Computed values

With PBE0@PBE, we obtain for PtZrS4 [P2/m, No. 10] (+1% uniaxial strain along [001]) a calculated electronic band gap of 1.77 eV. Calculations on Sr3Ba [Fm-3m, No. 225] with PBE+SOC yield a K0 of 11 GPa. Calculations on cubic perovskite cesium germanium bromide with PBEsol yield a direction-averaged hole mass mh (harmonic mean) of 0.031 mₑ. With PET-MAD-S 1.6 (machine-learned potential), we obtain for InPdLi2 [F-43m, No. 216] a lowest q = 0 optical phonon frequency ν_opt (minus sign if imaginary) of 136.8 cm^-1. Calculations on ReMoS2Te2 [Imm2, No. 44] (-1.2% biaxial strain in the (001) plane) with PBEsol yield a mean atomic volume of 21.1 Å³ per atom. Calculations on Ta2LiKO6 [R3, No. 146] with CHGNet 0.3.0 (machine-learned potential) yield a mean atomic volume of 12.9 Å³ per atom. Calculations on Ga4Cu4S3Se5 [P3m1, No. 156] with PBE+D3(BJ) yield an E_form of -0.24 eV atom⁻¹. With LDA, we obtain for a two-dimensional crystal of Sb4Se3Te3 (-1.5% biaxial strain in its plane) a direction-averaged hole mass mh (harmonic mean) of 0.203 mₑ. With r2SCAN+D3(BJ), we obtain for MoWP2I2 [Pmc2_1, No. 26] a distance from phosphorus to the furthest atom in its first coordination sphere of 2.642 angstrom. With PW91, we obtain for wurtzite boron nitride a static εr of 6.9. Measurements on BN (phase not stated) find a static permittivity of 4 (ceramic, at 1 MHz). With PET-OMat-S (machine-learned potential), we obtain for InAl2N2As [Imm2] a K0 of 98 GPa. Calculations on cubic perovskite cesium lead bromide (-1.6% uniaxial strain along [111]) with PBEsol (remark: doubtful: the result may have an error that comes from the set-up or the analysis) yield an average electron effective mass of 0.19 mₑ. With HSE06, we obtain for BaTiO3 (barium titanate) [Amm2, No. 38] a calculated electronic band gap of 3.78 eV. In experiments on BaTiO3 (P4mm), the band gap is 3.25 eV. With PBE, we obtain for TaBiSn2O6 [I4/m, No. 87] a direction-averaged hole mass mh (harmonic mean) of 0.459 mₑ. With PBE, we obtain for wurtzite GaN [P63mc] (+1.5% biaxial strain in the (0001) plane) a lowest q = 0 optical phonon frequency ν_opt (minus sign if imaginary) of 137.9 cm^-1, a mean clamped-ion dielectric constant of 6.167 and an orientationally averaged refractive index in the long-wavelength limit of 2.483. Measurements on unstrained GaN (P63mc) find an electronic permittivity of 5.35. Measurements on unstrained GaN (wurtzite, P63mc) find a refractive index of 2.5. With PBEsol, we obtain for a two-dimensional crystal of Zr2Hf2Se4Te3S (+2% uniaxial strain along a shortest lattice vector) a lattice constant a of 7.661 angstrom, a b of 12.97 angstrom, a ⟨dNN⟩ of 2.661 angstrom, a vertical distance between the top and bottom atoms of 3.413 angstrom, a shortest Hf nearest-neighbour distance of 2.515 angstrom and a distance from hafnium to the furthest atom in its first coordination sphere of 2.914 angstrom. With PBE+D3(BJ), we obtain for AsTaF8 [Cmmm] (remark: doubtful: the result may have an error that comes from the set-up or the analysis) an average electron effective mass of 1.81 mₑ. Calculations on In2Zn3Pt3 [Pmm2, No. 25] with PET-OMAD-S (machine-learned potential) (remark: without LO-TO splitting) yield a maximum zone-center phonon frequency (no LO-TO splitting) of 218 cm^-1. With PBEsol, we obtain for a two-dimensional crystal of P (phosphorus) an EA of 4.23 eV. Calculations on Cu5W [P6_322, No. 182] with PBEsol yield a lattice constant a of 4.451 angstrom, a c lattice constant of 8.540 angstrom, a crystallographic density Dx of 11.37 g/cm³, a ⟨dNN⟩ of 2.556 angstrom, a shortest Cu nearest-neighbour distance of 2.542 angstrom and a distance from copper to the furthest atom in its first coordination sphere of 2.604 angstrom. With HSE06@PBE, we obtain for PbSrZr2O6 [Amm2] (on the lattice of BaSrZr2O6) a calculated electronic band gap of 4.95 eV. Calculations on a two-dimensional crystal of ZrTiNTe2 (+1.5% biaxial strain in its plane) with PBEsol yield a ⟨dNN⟩ of 2.483 angstrom, a vertical distance between the top and bottom atoms of 6.308 angstrom, a shortest Te nearest-neighbour distance of 2.799 angstrom and a distance from tellurium to the furthest atom in its first coordination sphere of 2.935 angstrom. Calculations on GaIn3TeSe3 [P3m1, No. 156] with PET-OMat-S+D3(BJ) (machine-learned potential) yield a K0 of 29 GPa. Calculations on Ag2BaAs2 [I4/mmm, No. 139] with PBEsol yield a mean atomic volume of 22.7 Å³ per atom. In experiments on it, the volume is 23.02 Å³/atom (295 K, diffraction). With PBEsol, we obtain for sulvanite-type copper tantalum selenide [P-43m, No. 215] (+0.8% uniaxial strain along [111]) a static εr of 7.7. With optB88-vdW, we obtain for MgHgI4 [P-4m2] (-1.5% biaxial strain in the (001) plane) a calculated electronic band gap of 1.87 eV. With PBEsol, we obtain for ZnAl [P-6m2, No. 187] (remark: doubtful) a ⟨vF⟩ of 14.58 10⁵ m/s. With r2SCAN+D3(BJ), we obtain for Mo2SSe2Te [P3m1, No. 156] (P3m1 order with 4% unlike pairs) a mean atomic volume of 20.9 Å³ per atom. Calculations on stannite GaZn2CuS4 (-1% uniaxial strain along [001]) with r2SCAN yield a direction-averaged hole mass mh (harmonic mean) of 0.543 mₑ, a strain energy of 0.388 meV per atom and a uniaxial stress (tension positive) of -0.632 GPa. With PBEsol, we obtain for ZnPdTi2 [P4/mmm, No. 123] (-1% biaxial strain in the (001) plane) (remark: without LO-TO splitting) a maximum zone-center phonon frequency (no LO-TO splitting) of 255 cm^-1. With PET-MAD-S 1.6 (machine-learned potential), we obtain for Pb3CaSe2S2 [P4/mmm, No. 123] a mean atomic volume of 27.4 Å³ per atom. Calculations on 4H-ZnS [P63mc] (-1.5% biaxial strain in the (0001) plane) with r2SCAN yield an out-of-plane strain normal to (0001) of 0.901 %.